Computed values

[PBEsol] NaSSeY (R3m): shear modulus (Hill average) = 28.97 GPa, Young's modulus (Hill average) = 71.51 GPa, elastic constant C11 = 100.9 GPa, elastic constant C12 = 26.83 GPa, elastic constant C13 = 23.95 GPa
[PBEsol] ordered Mg0.5Zn0.5S0.75Te0.25 (Amm2), at 4 GPa (remark: doubtful): static dielectric constant = 8.4
[HSE06] WMo2O8 (P-3m1), +3% biaxial strain in the (0001) plane, other dimensions held: density of states within about 0.4 eV of the Fermi level = 0.237 states/eV per atom
[LDA+U] InMnVBr6 (P312): density of states within about 0.2 eV of the Fermi level = 0.417 states/eV per atom, spin polarisation near the Fermi level = 93.55 %, largest spin moment on one atom = 4.489 μB
[SCAN+rVV10] CsRbSn2O3 (R-3m), -2.4% biaxial strain in the (10-10) plane: volume = 23.4 Å³/atom
[MS1] Mg3Ga (Pm-3m): volume = 20.6 Å³/atom
[vdW-DF3-opt1] L12 Al3Zr (Pm-3m), at 6 GPa: density of states within about 0.2 eV of the Fermi level = 0.438 states/eV per atom, mean Fermi velocity = 7.307 10⁵ m/s
[r2SCAN] NbMo2Al (Ama2): volume = 15.8 Å³/atom
[CHGNet 0.3.0 (machine-learned potential)] ZrAl2 (P6/mmm) (remark: without LO-TO splitting): highest zone-center phonon = 289 cm-1
[HSE06] intermetallic MgSc2Ga (Fm-3m): calculated band gap = 0.00 eV
[PET-OMat-S (machine-learned potential)] intermetallic Pt2AgIn (P4/mmm): lowest optical phonon at the zone centre (negative if imaginary) = 82.43 cm⁻¹
[r2SCAN+rVV10] Cd2NaSScSe3 (Cm): volume = 28.1 Å³/atom
[optB88-vdW] TiNbGe (I4/mmm): density of states within about 0.2 eV of the Fermi level = 0.600 states/eV per atom, energy relative to the P-62m structure = 34.31 meV/atom
[r2SCAN] AlAs2B (P-4m2), -0.5% biaxial strain in the (001) plane: energy relative to the unstrained cell = 0.530 meV/atom, mean in-plane stress, positive in tension = -0.926 GPa
[PET-MAD-S 1.6 (machine-learned potential)] CsO (Cmce), +1.5% uniaxial strain along [010]: volume = 26.4 Å³/atom [experiment: unstrained CsO (Immm): volume = 26.11 Å³/atom (diffraction)]
[LDA+SOC] Mg4IrCu (I422): density of states within about 0.4 eV of the Fermi level = 0.297 states/eV per atom
[r2SCAN] calcium magnesium telluride Ca2MgTe3 (P-3m1): electron effective mass = 0.39 m_e
[SevenNet-l3i5 (machine-learned potential)] Cd3Hg2MgS3Te3 (P31m): transverse speed of sound in a polycrystal = 1.528 km/s, elastic Debye temperature = 163.2 K
[r2SCAN] BaCaO6RaSe (F-43m) (remark: without LO-TO splitting): highest zone-center phonon = 692 cm-1
[WC] hafnium tantalum carbide Hf2TaC2 (R-3m), on the lattice of Hf2ZrC2: density of states within about 0.2 eV of the Fermi level = 0.698 states/eV per atom
[CAM-B3LYP] ordered Hf0.5Zr0.5SSe (P2/m): calculated band gap = 3.67 eV
[PBEsol] AlAsGa2P2 (I-4m2), -2.25% biaxial strain in the (001) plane: volume = 20.5 Å³/atom
[HSE06] inverse perovskite InNTi3 (remark: doubtful: it includes the strain energy of another functional's geometry): formation energy = -0.90 eV/atom
[LDA] strontium lead oxide SrPbO2 (Pmc21): calculated band gap = 1.06 eV
[GFN1-xTB (tight binding)] ordered AlP0.5As0.25Sb0.25 (R3m), +3% biaxial strain in the (0001) plane: energy relative to the unstrained cell = 15.99 meV/atom, mean in-plane stress, positive in tension = 3.647 GPa
[HSE06] A15 Nb3Ge (Pm-3n), +3% uniaxial strain along [001], other dimensions held: calculated band gap = 0.00 eV [experiment: unstrained Nb3Ge (A15, Pm-3n): band gap = 0 eV (a metal, no gap)]
[PBEsol] Sr2TlInBr6 (R3): volume = 37.5 Å³/atom
[PET-OMat-S (machine-learned potential)] intermetallic RuAu3 (Pm-3m), on the lattice of RuPt3 (remark: without LO-TO splitting): highest zone-center phonon = 213 cm-1
[HSE06] intermetallic ScIrGa2 (Cmcm), at 4.5 GPa: volume = 16.3 Å³/atom
[AM05+SOC] TiW3 (P4/mmm): density of states within about 0.2 eV of the Fermi level = 0.762 states/eV per atom, mean Fermi velocity = 5.252 10⁵ m/s
[PBEsol] intermetallic TiTaCu (P4/nmm), at 6 GPa: lowest optical phonon at the zone centre (negative if imaginary) = 103.5 cm⁻¹
[rSCAN] calcium cobalt silicide CaCo2Si2 (I4/mmm), on the lattice of CaAg2Si2: density of states within about 0.2 eV of the Fermi level = 0.507 states/eV per atom, spin polarisation near the Fermi level = -0.72 %, largest spin moment on one atom = 0.860 μB